| Compound | Symmetry | System | Method | Remark | Result | experimental value |
|---|---|---|---|---|---|---|
| BiScSTe2 | - | sheet, biaxial strain ε∥ = +3% | PBE | - | E(ε) − E(0) 11.85 meV atom⁻¹; mean normal membrane stress (tension positive) 2.149 N/m | - |
| rhombohedral B6P (boron subphosphide) | R-3m, rhombohedral | at 3 gigapascals | HSE06@PBE | - | computed energy band gap 3.23 eV | B6P (R-3m) at ambient pressure: band gap = 3.3 eV (300 K, indirect) |
| BiPO4 | Cmcm | at 3 GPa | HSE06@PBE | - | computed energy band gap 5.15 eV | BiPO4 (P21/c) at ambient pressure: band gap = 4.49 eV (powder, diffuse reflectance) |
| cubic PbMgFeH6 | F-43m, cubic | at 16 gigapascals | HSEsol | - | computed lowest direct bandgap 1.926 eV | - |
| trigonal NbWS2Te2 | P3m1, trigonal | +1.5% uniaxial strain parallel to [11-20] | rev-vdW-DF2 | - | mean density of states in a window of roughly ±0.2 eV centred on EF 0.637 states/eV per atom | - |
| rhombohedral VNb2TaC4 | R3m, rhombohedral | +1.5% uniaxial strain parallel to [0001] | PBE | - | atomic volume 10.8 A^3/atom | - |
| rhombohedral Ti4CrC5 | R-3m, rhombohedral | - | PBE | - | max. atomic spin moment ms 0.319 μ_B | - |
| 2H-tungsten disulphide | P6_3/mmc, hexagonal | ε = -2.25% along [11-20], all other strain components zero | r2SCAN+D3(BJ) | doubtful | me* 0.50 m₀ | - |
| monoclinic Sn9Si7 | Cm, monoclinic | +1.2% biaxial strain parallel to (001) | PBEsol | - | atomic volume 28.1 A^3/atom | - |
| rhombohedral Cr2O3 (chromic oxide) | R-3c, rhombohedral | +2.25% uniaxial strain parallel to [11-20] | PBEsol | - | atomic volume 9.4 A^3/atom | unstrained Cr2O3 (R-3c): volume = 9.66 Å³/atom (diffraction) |
| cubic PtSi (platinum monosilicide) | Pm-3m, cubic | - | PET-OMat-S (machine-learned potential) | - | relative energy vs. the Pnma polymorph 453.4 meV atom⁻¹ | - |
| rhombohedral Y2Ni3AsCl | R3m, rhombohedral | - | MACE-MPA-0 (machine-learned potential) | - | single-crystal elastic constant C44 11.20 GPa | - |